First-principles data

| Formula | Symmetry | System | lab value | Theory | Remark | Result |
|---|---|---|---|---|---|---|
| Ni2Pd4Cu3In3 | P3m1 | - | - | r2SCAN | - | lattice parameter a 4.364 angstrom; lattice parameter c 10.69 angstrom; ρ_calc 10.15 g/cm^3; nearest-neighbor distance averaged over all atoms 2.584 angstrom |
| SnPb2TeO4Br2 | Amm2 | biaxial ε_∥ = +2.4%, (100) plane | - | r2SCAN+SOC | - | theoretical band gap E_g 1.62 eV |
| FeCo3Au3 | R3m | - | - | MS-B86bl | doubtful: it includes the strain energy of another functional's geometry | heat of formation 0.18 eV/atom |
| Cs2KSnOF5 | I4mm | - | - | r2SCAN | - | bulk modulus B_0 36 GPa |
| Mg7Se6Te | R3m | - | - | HSE06 | - | theoretical lowest direct bandgap 2.344 eV |
| Cl | Cmce | - | a = 6.29, b = 4.5, c = 8.21 Å (diffraction, on the paper's own axes), density 2.03 g/cm³ (solid, solid state) | HSE06+D3 | - | lattice parameter a 6.738 angstrom; lattice parameter b 4.467 angstrom; lattice parameter c 8.390 angstrom; ρ_calc 1.865 g/cm^3; nearest-neighbor distance averaged over all atoms 1.971 angstrom; minimum first-shell distance around Cl 1.971 angstrom |
| Cr8Ni | I4/mmm | - | - | r2SCAN+rVV10 | - | V/N 11.2 Å3/atom |
| InGaAs2 | Pmm2 | - | Ga0.5In0.5As (alloy, F-43m): band gap 0.72 eV (polycrystal, 300 K, direct, n = 5e16 to 2.5e18 cm-3, photoconductivity) | WC | - | theoretical band gap E_g 0.00 eV |
| Co4AgAl5 | P4/mmm | - | - | LDA | doubtful: it includes the strain energy of another functional's geometry | heat of formation -0.57 eV/atom |
| Zn4SSe2Te | R3m | - | - | r2SCAN | - | lattice parameter a 4.041 angstrom; lattice parameter c 39.56 angstrom; ρ_calc 5.157 g/cm^3; nearest-neighbor distance averaged over all atoms 2.432 angstrom |
| NaHf2N3 | P-3m1 | - | - | BEEF-vdW | - | elastic tensor component C33 215.1 GPa; elastic tensor component C44 51.90 GPa; Poisson's ratio (Hill) 0.238; longitudinal wave velocity of the polycrystalline aggregate 5.321 km/s; polycrystalline transverse sound velocity 3.119 km/s; elastic-constant Debye temperature T_D 440.5 K |
| Nb2VMo | P4/mmm | - | - | r2SCAN | - | N(E) within ~0.2 eV of E_F 1.181 states/eV per atom; avg. Fermi velocity v_F 4.663 10⁵ m/s; Hill-averaged shear modulus G_H 29.90 GPa; aggregate Young's modulus Y (VRH) 85.44 GPa; elastic tensor component C11 310.1 GPa; elastic tensor component C12 141.9 GPa |
| MnIr2Ge | Fm-3m | - | - | LDA (VWN) | - | net magnetization 1.20 μB/atom |
| LaAuSi | P63mc | - | - | LDA | - | N(E) within ~0.2 eV of E_F 0.521 states/eV per atom |
| Pb3Zn3S2Se4 | P3m1 | keeping the Hg3Zn3S2Se4 lattice | - | PBEsol | - | theoretical lowest direct bandgap 0.977 eV |
| Nb4W5 | P-3m1 | - | - | LDA (VWN) | - | N(E) within ~0.2 eV of E_F 0.528 states/eV per atom |
| vacancy-ordered double perovskite Cs2SnCl6 | - | - | - | BLYP | doubtful | m_h* (harmonic average over directions) 2.664 m₀ |
| GaAl2Bi3 | P3m1 | - | - | PBEsol | without LO-TO splitting | top zone-centre optical mode 294 cm-1 |
| Nb4PbC2 | R-3m | keeping the Nb4GaC2 lattice | - | PBEsol | - | N(E) within ~0.2 eV of E_F 0.594 states/eV per atom |
| MoWN4 | P-6m2 | +3% biaxial strain in the (11-20) plane | - | HSE06 | - | strain component in the direction normal to (11-20) -1.692 % |
| Mg2ZrTiO6 | R3 | biaxial ε_∥ = -1.2%, (11-20) plane | - | GW (G₀W₀@PBEsol) | - | theoretical lowest direct bandgap 5.850 eV |
| PtSn4 | Ccce | applied [010]–[001] shear of +0.75% | unstrained PtSn4 (orthorhombic PtSn4 type, Ccce): band gap 0 eV (metallic, no gap) | r2SCAN+D3(BJ) | - | theoretical band gap E_g 0.00 eV |
| Ba4Mg3Zn | P4/mmm | - | - | PBEsol | - | heat of formation -0.08 eV/atom |
| In2AlPAs2 | P3m1 | 3 GPa | - | revPBE0 | - | theoretical lowest direct bandgap 2.112 eV |